{"formula": "Pt5B4", "sg": "Cmcm", "xc": "PBE", "V/N [Å³ per atom]": 14.2}
{"formula": "NaAlS2", "sg": "C2/c", "xc": "r2SCAN+rVV10", "V/N [Å³ per atom]": 21.1}
{"formula": "CsTa3O6(SeO3)2", "sg": "P-3m1", "measured": "volume = 15.47 Å³/atom (293 K, diffraction)", "xc": "r²SCAN", "V/N [Å³ per atom]": 15.8}
{"formula": "Li5ON", "sg": "P-6m2", "xc": "r²SCAN", "V/N [Å³ per atom]": 11.4}